Calculated properties

Ag<sub>3</sub>SbI<sub>6</sub> (space group R3)
functional: HSE06
theoretical minimum direct band gap: 2.78 eV

LiCd<sub>2</sub>SbTe (space group P-4m2)
functional: r2SCAN
theoretical minimum direct band gap: 0.65 eV

CdSn<sub>2</sub>Br<sub>6</sub> (space group C2/m)
functional: HSE06
theoretical minimum direct band gap: 3.49 eV

AlRhV<sub>2</sub>O<sub>8</sub> (space group Cm)
functional: HSE06
theoretical minimum direct band gap: 2.29 eV

ZnF<sub>2</sub> (space group C2/m)
functional: HSE06
theoretical minimum direct band gap: 6.31 eV
expt.: ZnF2 (P42/mnm): band gap 7.0 eV

Sr<sub>3</sub>(BO<sub>3</sub>)<sub>2</sub> (space group R-3c)
functional: HSE06
theoretical minimum direct band gap: 6.45 eV

GaSn<sub>2</sub>Br<sub>5</sub> (space group Pbcn)
functional: HSE06
theoretical minimum direct band gap: 3.13 eV

CdGa<sub>2</sub>I<sub>8</sub> (space group P-3)
functional: HSE06
theoretical minimum direct band gap: 2.15 eV

skutterudite CoAs<sub>3</sub> (space group Im-3)
functional: HSE06
theoretical minimum direct band gap: 0.66 eV
expt.: band gap 0.25 eV (skutterudite, approximate)

K2WO4 (space group C2/m)
functional: HSE06
theoretical minimum direct band gap: 6.40 eV

Si<sub>3</sub>OCl<sub>4</sub> (space group P2<sub>1</sub>/m)
functional: HSE06
theoretical minimum direct band gap: 2.13 eV

K<sub>4</sub>SrSi<sub>3</sub>O<sub>9</sub> (space group Ama2)
functional: r2SCAN
theoretical minimum direct band gap: 4.96 eV

Ca<sub>2</sub>TiO<sub>4</sub> (space group Pnma)
functional: r2SCAN
theoretical minimum direct band gap: 4.92 eV

Cs4Zr3Se14 (space group C2/c)
functional: HSE06
theoretical minimum direct band gap: 2.34 eV

SO2Cl2 (space group Fdd2)
functional: HSE06
theoretical minimum direct band gap: 5.22 eV

LuSeCl (space group P21/m)
functional: PBE
theoretical minimum direct band gap: 2.82 eV

LiB3N3Br (space group P-6)
functional: HSE06
theoretical minimum direct band gap: 5.23 eV

Li<sub>2</sub>BaSnS<sub>4</sub> (space group I-42m)
functional: HSE06
theoretical minimum direct band gap: 3.59 eV
expt.: band gap 3.07 eV (tetragonal)

NaBeP (space group P6<sub>3</sub>/mmc)
functional: HSE06
theoretical minimum direct band gap: 2.47 eV
mass per unit volume: 2.04 g/cm³
E<sub>compound</sub> − E<sub>competing</sub> phases: -103 meV per atom

Ra<sub>2</sub>LuTaO<sub>6</sub> (space group Fm-3m)
functional: HSE06
theoretical minimum direct band gap: 5.16 eV
mass per unit volume: 9.90 g/cm³
E<sub>compound</sub> − E<sub>competing</sub> phases: -89 meV per atom

K<sub>3</sub>AgSe<sub>2</sub> (space group R-3c)
functional: HSE06
theoretical minimum direct band gap: 3.15 eV

Zn<sub>2</sub>NF (space group P4<sub>1</sub>2<sub>1</sub>2)
functional: HSE06
theoretical minimum direct band gap: 2.70 eV

BaTb<sub>2</sub>MgO<sub>5</sub> (space group I4/mcm)
functional: r2SCAN
remark: 4f levels left out
theoretical minimum direct band gap: 4.02 eV

Sc<sub>2</sub>MoO<sub>6</sub> (space group P-31m)
functional: HSE06
theoretical minimum direct band gap: 2.97 eV

Cu<sub>2</sub>GeS<sub>3</sub> (space group Imm2)
functional: HSE06
theoretical minimum direct band gap: 0.75 eV
mass per unit volume: 4.39 g/cm³
E<sub>compound</sub> − E<sub>competing</sub> phases: 6 meV per atom
expt.: Cu2GeS3 (Cc): band gap 1.65 eV (powder, 295 K, quantum-efficiency edge); Cu2GeS3 (β, cubic, F-43m): density 4.45 g/cm³ (experimental)

CsNaSb<sub>2</sub>Se<sub>4</sub> (space group P2/c)
functional: r2SCAN+rVV10
theoretical minimum direct band gap: 1.40 eV

SnI2·2H2O (space group I-4m2)
functional: HSE06
theoretical minimum direct band gap: 1.49 eV

KCoO2 (space group P63/mmc)
functional: r2SCAN+U
theoretical minimum direct band gap: 2.88 eV

BaSeO<sub>3</sub> (space group P2<sub>1</sub>/m)
functional: HSE06+D3
theoretical minimum direct band gap: 5.28 eV
mass per unit volume: 5.21 g/cm³
E<sub>compound</sub> − E<sub>competing</sub> phases: -136 meV per atom

La2CI2 (space group R-3m)
functional: HSE06
theoretical minimum direct band gap: 0.97 eV
theoretical E<sub>g</sub>^SOC: 0.94 eV

LuGaSeS (space group R3m)
functional: HSE06
theoretical minimum direct band gap: 2.28 eV

Sr<sub>2</sub>CuSbBr<sub>2</sub> (space group R3m)
functional: HSE06
theoretical minimum direct band gap: 2.07 eV